DFT results

Pb₂In₂S₃Po₂ (space group P-3m1) was studied in r2SCAN+rVV10 (remark: doubtful: the gap is so narrow that the bands may be crossed or inverted), where its calculated smallest direct gap equals 0.086 eV.
Within rSCAN, greenockite (CdS) (+1% uniaxial strain along [1-100]) is found to have a calculated band gap of 1.40 eV. As measured, unstrained CdS (P63mc) has a band gap of 2.5 eV (298 K).
Within r2SCAN meta-GGA, BaRu₂SiP (space group I4mm) is found to have a density of states within about 0.2 eV of the Fermi level of 0.399 states/eV per atom.
Within HISS+SOC, the Mg-La-Ni-Pd compound Mg₃La₃NiPd₂ (space group P-62m) is found to have a density of states within about 0.2 eV of the Fermi level of 0.595 states/eV per atom.
Pt2Mo-type VNi2 (space group Immm) was studied in HISS, where its density of states within about 0.2 eV of the Fermi level equals 0.547 states/eV per atom and its mean Fermi velocity equals 5.492 10⁵ m/s.
Cd3HgTe4 (space group R3m) was studied in DFT (PBEsol), where its formation energy equals -0.32 eV per atom.
the Mo-Mg compound Mo₃Mg (space group Pm-3n) was studied in MS-B86bl, where its calculated band gap equals 0.00 eV.
SiO2 (space group P6222) (-1.2% uniaxial strain along [0001]) was studied in HSE06 hybrid DFT, where its calculated smallest direct gap equals 7.755 eV, its energy relative to the unstrained cell equals 0.614 meV/atom and its uniaxial stress, positive in tension equals -1.260 GPa. Experimentally, unstrained SiO2 (P42/mnm) has an optical gap of 8.75 eV (single crystal, 290 K, optical absorption threshold).
PrAgAl3 (space group I4mm) (+0.75% biaxial strain in the (100) plane) was studied in PET-OMat-S (machine-learned potential), where its volume equals 21.0 Å³ per atom.
Within WC, RuIrNi2Al4 (space group Pmm2) is found to have a density of states within about 0.2 eV of the Fermi level of 0.439 states/eV per atom.
SrCaOsH6 (space group F-43m) was studied in DFT (PBEsol), where its bulk modulus equals 58 GPa.
strontium iridium boride (SrIr₂B₂) (space group Fddd) was studied in r2SCAN meta-GGA, where its formation energy equals -0.73 eV per atom.